First-principles data

Calculations on LaBi$_{4}$Fe$_{5}$O$_{15}$ in P1, no. 1 with r2SCAN+U, with HSE06's ε∞ yield a static permittivity of 48.9.

With r2SCAN+rVV10, we obtain for MgCd$_{3}$S$_{4}$ in I$\bar{4}$2m, no. 121 a density of 4.17 g/cm³, an energy above competing phases of 16 meV/atom and a cohesive energy of 3.26 eV/atom.

Calculations on a (101) slab of inverse spinel Zn$_{2}$SnO$_{4}$ in Imma, no. 74 with r2SCAN yield a surface energy of 1.18 J/m2.

Calculations on Ba$_{2}$Ag$_{2}$HfSe$_{5}$ in C2/m, no. 12 with HSE06 yield a calculated least direct gap of 1.28 eV.

With r2SCAN, we obtain for a (001) slab of Ca$_{2}$AuTaO$_{6}$ in P2$_{1}$/m, no. 11 (remark: may be polar) a surface energy of 1.07 J/m2.

With AMSET without the carriers' screening of phonons (r2SCAN's bands fitted to HSE06's, with spin-orbit coupling), we obtain for La(CN$_{2}$)Cl in P2$_{1}$/m, no. 11 a mobility of electrons at 900 K by AMSET of 1 cm²/(V s), a peak power factor with electrons at 900 K by AMSET of 3.4 μW/(cm K²), a Seebeck coefficient with 10¹⁹ electrons per cm³ at 900 K by AMSET of -512 μV/K, a peak figure of merit with electrons at 900 K for an assumed lattice of 0.27, a mobility of electrons at 900 K by AMSET along the second-best axis of 1 cm²/(V s) and a rate at which polar phonons scatter electrons in the pure crystal at 900 K of 940.8 per ps.

With r2SCAN+rVV10, we obtain for skippenite (Bi$_{2}$TeSe$_{2}$) in R$\bar{3}$m, no. 166 a density of 7.53 g/cm³, an energy above competing phases of 40 meV/atom and a cohesive energy of 2.93 eV/atom. Measurements on it find a density of 7.94 g/cm³ (tetradymite structure, from X-ray cell).

With HSE06, we obtain for NbV$_{3}$O$_{8}$ in Cm, no. 8 a net moment of 0.00 μB/atom.

Calculations on Pd$_{5}$Au$_{3}$ in C222, no. 21 with r2SCAN (remark: the magnetic order is undecided) yield a net moment of 0.06 μB/atom.

With r2SCAN+rVV10, we obtain for AgIn5Te8 in P-42m a bulk modulus of 29 GPa.

With r2SCAN, we obtain for In$_{6}$Pb in R$\bar{3}$, no. 148 a net moment of 0.00 μB/atom.

Calculations on ZnAl2 in P-3m1 with r2SCAN yield a resistivity at 300 K of a square wire 8 nm wide in r2SCAN, with any correction for spin-orbit coupling of 8.6 μΩ cm, a Drude lifetime of the electrons at 300 K in r2SCAN, with any correction for spin-orbit coupling of 10.4 fs, a phonon-limited resistivity at 77 K by Ziman's formula in r2SCAN, with any correction for spin-orbit coupling of 0.50 μΩ cm, a plasma energy in r2SCAN, with any correction for spin-orbit coupling of 11.23 eV, a rise of the phonon-limited resistivity with temperature at 300 K in r2SCAN, with any correction for spin-orbit coupling of 0.379 % per K and a ratio of the highest to the lowest resistivity by direction of 1.14.

With r2SCAN, we obtain for BaFe$_{2}$O$_{4}$ in Cmc2$_{1}$, no. 36 a largest atomic moment of 3.48 μB, a magnetisation of 0.00 T and a lead of parallel spins over the best other order of -452 meV per magnetic atom. Experiment gives it an ordered moment of 3.74 μB (gamma, stuffed tridymite, orthorhombic Cmc2_1, for Fe, 300 K, neutron powder diffraction).

With r2SCAN, we obtain for a (010) slab of SrRh$_{2}$Ga$_{3}$ in Cmcm, no. 63 a surface energy of 1.13 J/m2.

Calculations on K$_{3}$Tl$_{3}$Bi$_{2}$ in Cmcm, no. 63 with r2SCAN yield an energy of formation of -0.32 eV/atom.

With r2SCAN, we obtain for La$_{3}$YO$_{6}$ in R$\bar{3}$, no. 148 a lattice thermal conductivity along a at 300 K by the Boltzmann equation in r2SCAN of 7.62 W/(m K), a lattice thermal conductivity along b at 300 K by the Boltzmann equation in r2SCAN of 7.62 W/(m K), a lattice thermal conductivity along c at 300 K by the Boltzmann equation in r2SCAN of 6.59 W/(m K), a free path beyond which half of the heat is carried at 300 K by the Boltzmann equation in r2SCAN of 92.8 nm, a mean lattice thermal conductivity with one isotope of each element at 300 K by the Boltzmann equation in r2SCAN of 7.28 W/(m K) and a share of the heat-carrying phonons' scattering that is by four-phonon collisions at 300 K by the Boltzmann equation in r2SCAN of 3.0 %.

Calculations on NaBi5Ta4O18 in Cm with G0W0@r2SCAN (with r2SCAN's spin-orbit coupling added) yield a calculated least direct gap by G0W0 with spin-orbit coupling of 4.47 eV and a calculated excess of the least direct gap over the band gap by G0W0 with spin-orbit coupling of 0.18 eV.

Calculations on CuCd$_{2}$GaTe$_{4}$ in I$\bar{4}$2m, no. 121 with derived from AMSET without the carriers' screening of phonons (r2SCAN's bands fitted to HSE06's, with spin-orbit coupling), and from the phonons' Boltzmann equation (r2SCAN) yield a peak figure of merit with holes at 600 K for the lattice scaled from 300 K of 0.387.

Calculations on PbIn$_{2}$S$_{4}$ in Pnma, no. 62 with HSE06, with r2SCAN's spin-orbit correction yield a calculated band gap in the photodiode of 2.03 eV.

Calculations on La$_{3}$Ir$_{2}$O in C2/c, no. 15 with r2SCAN, from the optical spectrum yield a plasma energy of the free electrons of 1.93 eV.

With r2SCAN, with independent particles, we obtain for LiCaSn in P$\bar{6}$m2, no. 187 a film's extinction coefficient k at 193 nm of 1.72 and a film's refractive index n at 193 nm of 0.77.

Calculations on a (110) slab of Ba$_{3}$RhO$_{5}$ in Immm, no. 71 with r2SCAN yield a surface energy of 0.88 J/m2.

With r2SCAN+rVV10, we obtain for a (11$\bar{2}$3) slab of Ca$_{4}$ZnSe$_{5}$ in R3m, no. 160 a surface energy of 0.54 J/m2.

Calculations on delafossite CuFeO2 in R-3m with r2SCANh yield a calculated least direct gap of 1.70 eV, a density of 5.56 g/cm³ and an energy above competing phases of 16 meV/atom. As measured, it has a density of 5.41 g/cm³ (delafossite).